Calculated properties

With LDA (VWN), we obtain for MoTiSe4 (space group #187) (at 6 GPa) an electronic density of states at the Fermi level N(EF) of 0.282 states/eV per atom.

Calculations on Cu6Ni2Pt3Co (space group #25) with EAM (force field) (remark: without LO-TO splitting) yield a highest phonon wavenumber at q = 0 (without LO–TO splitting) of 286 1/cm.

With PBE, we obtain for smithsonite (ZnCO3) an electron effective mass m* of 0.65 m_0.

With vdW-DF-C09, we obtain for TiS (space group P63/mmc) a calculated E_gap of 0.00 eV.

Calculations on AuSb2 (space group #225) with PET-MAD-S 1.6 (machine-learned potential) yield a mean atomic volume of 26.5 A^3/atom. In experiments on AuSb2 (Fm-3m), the volume is 24.57 Å³/atom (diffraction).

With LDA, we obtain for ordered Zr0.5Ti0.5Si (space group #31) (remark: doubtful: the average over energy may be far from the value at the Fermi level itself, and can even change the other way) a density of states N(E) averaged over approximately EF ± 0.2 eV of 0.308 states/eV per atom.

Calculations on NbLiO3 (space group #12) (-2.25% biaxial strain in the (010) plane, other dimensions held) with LDA yield an electron effective mass m* of 1.37 m_0.

Calculations on ordered CdS0.25Se0.25Te0.5 (space group #6) (at 4 GPa) with PBEsol yield a maximum first-shell bond length around sulfur of 2.527 Å and a volume change of -6.979 %.

Calculations on ZrGeO4 (space group I-4m2) with LDA (remark: without LO-TO splitting) yield a highest phonon wavenumber at q = 0 (without LO–TO splitting) of 737 1/cm. Experiment gives ZrGeO4 (I41/a) a highest zone-centre phonon of 802 cm⁻¹ (powder, Raman spectroscopy).

With MACE-MPA-0 (machine-learned potential), we obtain for NbAlC2 (space group #187) a min. optical phonon freq. at Γ (imag. as negative) of -57.10 1/cm.

With GW (G0W0@PBE), we obtain for AlBNP (space group #156) a calculated minimum direct band gap of 2.301 eV.

With AM05, we obtain for Ga4Mo (space group #71) (at 8 GPa) (remark: doubtful) a density of states N(E) averaged over approximately EF ± 0.2 eV of 0.192 states/eV per atom.

Calculations on BP (space group R-3m) with GFN1-xTB (tight binding) yield a mean atomic volume of 12.1 A^3/atom. Experiment gives BP (F-43m) a volume of 11.77 Å³/atom (diffraction).

Calculations on cuprite Cu2O with LDA yield a calculated minimum direct band gap of 0.707 eV. In the lab, it shows a band gap of 2.17 eV (0 K, direct).

Calculations on Li2HOI (space group #62) with SevenNet-l3i5 (machine-learned potential) yield a mean atomic volume of 19.8 A^3/atom. When it is measured, the volume is 19.12 Å³/atom (diffraction).

With HSE06@PBE, we obtain for defect chalcopyrite HgGa2S4 (space group I-4) (+1.5% biaxial strain in the (001) plane) a calculated E_gap of 2.64 eV. In the lab, unstrained HgGa2S4 (defect chalcopyrite, I-4) shows a band gap of 2.84 eV (298 K).

With PBE, we obtain for cubic MoZnSr2O6 (-3% biaxial strain in the (110) plane) a strain energy Es of 19.04 meV per atom and a direction-averaged in-plane stress σip (positive for tension) of -8.029 GPa.

With PBEsol, we obtain for Ti3O (space group P312) a mean atomic volume of 13.2 A^3/atom. When Ti3O (P-31c) is measured, the volume is 13.72 Å³/atom (diffraction).

Calculations on Ir4InCuO8 (space group #216) (+2.4% uniaxial strain along [110]) with PBE yield a density of states N(E) averaged over approximately EF ± 0.4 eV of 0.327 states/eV per atom, a strain energy Es of 2.112 meV per atom and a σ (uniaxial, tension positive) of 2.418 GPa.

With PBEsol, we obtain for Ga4Sb3As (space group P-43m) (+2% uniaxial strain along [001]) a density ρ of 5.460 g/cm3, a mean distance to the closest neighbouring atom of 2.566 Å, a shortest Sb–X distance (X in the first shell) of 2.638 Å, a maximum first-shell bond length around antimony of 2.641 Å and an average transverse strain of -0.620 %.

With r2SCAN, we obtain for ordered In0.2Ga0.8Sb (space group #82) a calculated E_gap of 0.37 eV.

With PBE, we obtain for ordered Sn0.25Si0.25Ge0.5 (space group #156) (-2.4% uniaxial strain along [11-20]) a mean atomic volume of 25.6 A^3/atom.

With HSE06, we obtain for Ga3PAs2 (space group #156) a calculated E_gap of 1.43 eV.

With MACE-MPA-0 (machine-learned potential), we obtain for ReMgSr2S6 (space group #225) a shear modulus (VRH average) of 6.30 GPa, a Hill-averaged Young's modulus of 18.22 GPa, a C11 of 91.87 GPa, a C12 of 39.49 GPa and a C44 of 0.95 GPa.

Calculations on cubic TiO2 (space group #225) with PBEsol yield a mean atomic volume of 9.1 A^3/atom. In experiments on TiO2 (P42/mnm), the volume is 10.38 Å³/atom (diffraction).

With PBE, we obtain for rock-salt PbSe (space group #225) a mean atomic volume of 29.9 A^3/atom. As measured, PbSe (Fm-3m) has a volume of 28.71 Å³/atom (diffraction).

With MACE-MPA-0 (machine-learned potential), we obtain for PdNiSi2 (space group Pmn21) a shear modulus (VRH average) of 66.62 GPa and a Hill-averaged Young's modulus of 175.4 GPa.

Calculations on rock-salt TbN with WC yield a magnetic moment of 3.10 μB per atom. In the lab, TbN (Fm-3m) shows a saturation moment per atom of 3.15 μB (0 K).

Calculations on ordered Cd0.5Hg0.5Se (space group #115) with r²SCAN+D3(BJ) yield a bulk elastic modulus of 53 GPa.

With HSE06, we obtain for marcasite FeS2 (+1% biaxial strain in the (001) plane) a calculated E_gap of 2.10 eV.

Calculations on Si3C (space group #156) (+2.4% biaxial strain in the (0001) plane, other dimensions held) with SevenNet-0 (machine-learned potential) (remark: doubtful: it relaxed to a cell whose proportions differ from the given one's by over 8%) yield a strain energy Es of 8.453 meV per atom and a direction-averaged in-plane stress σip (positive for tension) of 3.712 GPa.

With SevenNet-0 (machine-learned potential), we obtain for IrRuGeSi (space group #31) a min. optical phonon freq. at Γ (imag. as negative) of 69.01 1/cm.